DFT results

Ga$_4$Rh$_2$Zr$_3$ (P$\bar{6}$), at 16 GPa by PET-OMAD-S (machine-learned potential) -> volume 15.3 Å³/atom
hcp Mg, +2% biaxial strain in the (0001) plane by TPSS (remark: doubtful: the k-mesh, or the interpolation on it, may be too coarse) -> volume 23.4 Å³/atom; vs experiment: unstrained Mg (P63/mmc): volume = 23.24 Å³/atom (diffraction)
half-Heusler SnPtTi by MACE-MPA-0 (machine-learned potential) -> volume 20.1 Å³/atom; vs experiment: volume = 19.48 Å³/atom (diffraction)
Na$_2$LiF$_4$ (Fd$\bar{3}$m) by LDA -> volume 12.0 Å³/atom
Ba$_5$P$_4$ (Cmce) by PBEsol -> volume 31.3 Å³/atom; vs experiment: Ba5P4 (Pnma): volume = 32.10 Å³/atom (diffraction)
NbPd (P4/mmm) by MACE-MPA-0 (machine-learned potential) -> volume 16.4 Å³/atom
F (I$\bar{4}$3m) by rev-vdW-DF2 -> volume 21.1 Å³/atom
VSb3N5 (Cm) by r2SCAN -> volume 15.6 Å³/atom